{"formula": "Al5InN6", "sg": "P3m1, No. 156", "case": "Si atom occupying an Al lattice site (Si(Al)) (site 3 of 5), 1 out of 20", "xc": "PBEsol", "calculated largest gap near E_F [eV]": 1.173, "calculated HOMO-LUMO energy gap ΔE_HL [eV]": 0.000}
{"formula": "ordered W0.5Mo0.5Se2", "sg": "P-6m2, No. 187", "case": "Ta atom occupying a Mo lattice site (Ta(Mo)), 1 out of 4", "xc": "RPBE", "calculated largest gap near E_F [eV]": 0.837, "calculated HOMO-LUMO energy gap ΔE_HL [eV]": 0.000, "measured": "W0.5Mo0.5Se2 (monolayer, P63/mmc): optical gap = 1.57 eV (monolayer, 300 K, photoluminescence)"}
{"formula": "CaF6Sr2", "sg": "P-3m1, No. 164", "case": "neutral Ca vacancy (V(Ca)), 36-atom simulation cell", "xc": "PBE", "calculated largest gap near E_F [eV]": 7.295, "calculated HOMO-LUMO energy gap ΔE_HL [eV]": 0.000}
{"formula": "3C-CSi", "sg": "F-43m, No. 216", "xc": "r2SCANh", "calculated largest gap near E_F [eV]": 2.317, "calculated HOMO-LUMO energy gap ΔE_HL [eV]": 2.317, "measured": "band gap = 2.4 eV (beta)"}
{"formula": "cubic O3SrTi", "sg": "Pm-3m, No. 221", "xc": "PBEsol+U", "calculated largest gap near E_F [eV]": 2.206, "calculated HOMO-LUMO energy gap ΔE_HL [eV]": 2.206, "measured": "band gap = 3.2 eV (powder, photoelectrochemical photocurrent spectrum)"}
{"formula": "CGa4N15Sc12", "sg": "R3m, No. 160", "xc": "HSE06", "remark": "doubtful", "calculated largest gap near E_F [eV]": 0.562}
{"formula": "ordered In0.25Ga0.75Se0.75S0.25", "sg": "P3m1, No. 156", "xc": "LDA", "calculated largest gap near E_F [eV]": 0.517, "calculated HOMO-LUMO energy gap ΔE_HL [eV]": 0.517}
{"formula": "defect chalcopyrite CdGa2Se4", "sg": "I-4", "case": "neutral Ga vacancy (site 1 of 2), 35-atom cell", "xc": "PBE0@PBE", "calculated largest gap near E_F [eV]": 1.786, "calculated HOMO-LUMO energy gap ΔE_HL [eV]": 1.786, "maximum local spin moment [μB]": 0.200, "measured": "undoped CdGa2Se4 (I-4): band gap = 2.43 eV (single crystal, photoelectric measurements)"}
{"formula": "CsRbNaScF6", "sg": "F-43m", "xc": "PBEsol", "calculated largest gap near E_F [eV]": 7.123, "calculated HOMO-LUMO energy gap ΔE_HL [eV]": 7.123}
{"formula": "perovskite BaO3Sn", "case": "Rb atom occupying a Ba lattice site (Rb(Ba)), 1 out of 7", "xc": "PBEsol", "calculated largest gap near E_F [eV]": 0.708, "calculated HOMO-LUMO energy gap ΔE_HL [eV]": 0.000, "measured": "undoped BaO3Sn (cubic perovskite, Pm-3m): band gap = 3.0 eV (indirect, approximate)"}
{"formula": "ordered Hf0.75Zr0.25O2", "sg": "P-4m2, No. 115", "xc": "HSE06@PBE", "calculated largest gap near E_F [eV]": 6.405, "calculated HOMO-LUMO energy gap ΔE_HL [eV]": 6.405}
{"formula": "C2GaNb", "sg": "P63mc, No. 186", "case": "neutral Ga vacancy (V(Ga)), 32-atom simulation cell", "xc": "HSE03", "remark": "doubtful: the moment doesn't fit the electron count, so bands are partly filled on this k-mesh", "calculated largest gap near E_F [eV]": 0.287, "calculated HOMO-LUMO energy gap ΔE_HL [eV]": 0.000, "net magnetic moment of the simulation cell (spin only) [μB]": 1.499, "maximum local spin moment [μB]": 0.184}